Computed values

* Na₂Al₂O(BO₃)₂ [P-31c, no. 163]: HSE06 cell volume per atom 12.0 Å^3/atom; vs experimental value: volume 11.78 Å³/atom (diffraction)